Simulation summary

DFT (PBE) predicts that a nanosheet of niobium molybdenum sulfide NbMoS4 has a lattice constant a of 3.276 angstrom, a unit-cell parameter b of 5.683 angstrom, a mean nearest-neighbor separation of 2.432 angstrom and a thickness between the outermost atoms of 3.124 angstrom.

DFT (PBEsol) gives ordered PtGe0.25Si0.75 (space group Pm, no. 6) a lattice constant a of 5.628 angstrom, a unit-cell parameter b of 3.623 angstrom, a lattice constant c of 5.971 angstrom, a theoretical density of 12.78 g/cc, a mean nearest-neighbor separation of 2.431 angstrom and a conventional unit cell angle β of 90.17 °.

DFT (PBEsol) predicts that TiSn2Si3O12 (space group P2, no. 3) (biaxially strained by +2% in the (100) plane) has a lattice constant a of 5.700 angstrom, a unit-cell parameter b of 5.210 angstrom, a lattice constant c of 9.460 angstrom, a theoretical density of 3.321 g/cc, a mean nearest-neighbor separation of 1.692 angstrom and a min. Ti–1NN distance of 1.798 angstrom.

DFT (PBEsol) predicts that W2Ti2Si3Ge (space group Pmm2) (-2% biaxial strain in the (010) plane) has a lattice constant a of 2.980 angstrom, a unit-cell parameter b of 8.160 angstrom, a lattice constant c of 4.685 angstrom, a theoretical density of 9.040 g/cc, a mean nearest-neighbor separation of 2.604 angstrom and a min. Ti–1NN distance of 2.602 angstrom.

DFT (PBEsol) gives Dy2Hf2O7 pyrochlore a lattice constant a of 10.40 angstrom, a theoretical density of 9.370 g/cc, a mean nearest-neighbor separation of 2.109 angstrom, a min. O–1NN distance of 2.055 angstrom and a maximum distance from O to its first-shell neighbors of 2.252 angstrom.

DFT (PBE) predicts that intermetallic Lu4FeIn6Ga6 (space group Im-3m, no. 229) has a lattice constant a of 8.930 angstrom.

r2SCAN meta-GGA predicts that the yttrium lanthanum chloride YLaCl6 (space group P-6, no. 174) (biaxially strained by +3% in the (0001) plane) has a lattice constant a of 7.687 angstrom, a lattice constant c of 4.085 angstrom, a theoretical density of 3.499 g/cc, a mean nearest-neighbor separation of 2.846 angstrom, a min. Cl–1NN distance of 2.801 angstrom and a maximum distance from Cl to its first-shell neighbors of 3.494 angstrom.

In the lab, CoGe2 (face-centered orthorhombic) shows a density of 7.5 g/cm³. DFT (PBEsol) gives cobalt digermanide (CoGe2) (space group Cmce, no. 64) a lattice constant a of 10.78 angstrom, a unit-cell parameter b of 5.596 angstrom, a lattice constant c of 5.598 angstrom, a theoretical density of 8.032 g/cc, a mean nearest-neighbor separation of 2.444 angstrom and a min. Ge–1NN distance of 2.440 angstrom.

DFT (PBE) gives the terbium praseodymium iron silicide TbPrFe2Si4 (space group Immm, no. 71) a lattice constant a of 4.097 angstrom, a unit-cell parameter b of 8.638 angstrom and a lattice constant c of 15.68 angstrom.

r2SCAN meta-GGA predicts that a nanosheet of HfSnS2Se2 (uniaxial strain ε_yy = -1%, y in-plane and ⊥ shortest lattice vector) has a lattice constant a of 3.730 angstrom, a unit-cell parameter b of 6.472 angstrom, a mean nearest-neighbor separation of 2.579 angstrom, a thickness between the outermost atoms of 3.044 angstrom, a min. S–1NN distance of 2.513 angstrom and a maximum distance from S to its first-shell neighbors of 2.708 angstrom.

DFT (PBEsol) gives intermetallic Fe4Co5Pt (space group Cmmm, no. 65) (+1% uniaxial deformation along [001]) a lattice constant a of 2.774 angstrom, a unit-cell parameter b of 4.128 angstrom, a lattice constant c of 20.13 angstrom, a theoretical density of 10.28 g/cc, a mean nearest-neighbor separation of 2.402 angstrom and a min. Fe–1NN distance of 2.374 angstrom.

rev-vdW-DF2 gives PbZnSSe (space group P3m1, no. 156) (-3% uniaxial deformation along [0001]) a lattice constant a of 3.932 angstrom, a lattice constant c of 7.101 angstrom, a theoretical density of 6.699 g/cc, a mean nearest-neighbor separation of 2.639 angstrom, a min. Se–1NN distance of 2.867 angstrom and a maximum distance from Se to its first-shell neighbors of 3.028 angstrom.

In experiments on unstrained NaMnAs (Cu2Sb type, P4/nmm), the density is 4.09 g/cm³ (measured density). In experiments on unstrained NaMnAs (P4/nmm), a = 4.213, c = 7.096 Å (high-resolution X-ray diffraction). DFT (PBEsol) gives the sodium manganese arsenide NaMnAs (space group P4/nmm, no. 129) (biaxially strained by +1.2% in the (110) plane) a lattice constant a of 4.043 angstrom, a lattice constant c of 7.110 angstrom, a theoretical density of 4.369 g/cc, a mean nearest-neighbor separation of 2.666 angstrom, a min. Na–1NN distance of 3.025 angstrom and a maximum distance from Na to its first-shell neighbors of 3.565 angstrom.

DFT (PBE) predicts that the sodium copper oxide NaCuO (space group P4/mmm, no. 123) has a lattice constant a of 3.469 angstrom, a lattice constant c of 3.660 angstrom, a theoretical density of 3.866 g/cc and a mean nearest-neighbor separation of 2.038 angstrom.

DFT (PBEsol) predicts that the lithium tantalum niobium oxide Li2TaNbO6 (space group R3, no. 146) (biaxially strained by +2% in the (0001) plane) has a lattice constant a of 5.241 angstrom, a lattice constant c of 13.64 angstrom, a theoretical density of 5.894 g/cc, a mean nearest-neighbor separation of 1.949 angstrom, a min. Li–1NN distance of 2.099 angstrom and a maximum distance from Li to its first-shell neighbors of 2.302 angstrom.

rev-vdW-DF2 gives the niobium tantalum rhenium sulfide NbTa2ReS8 (space group P3m1, no. 156) a lattice constant a of 3.304 angstrom, a lattice constant c of 24.06 angstrom, a theoretical density of 6.554 g/cc and a mean nearest-neighbor separation of 2.454 angstrom.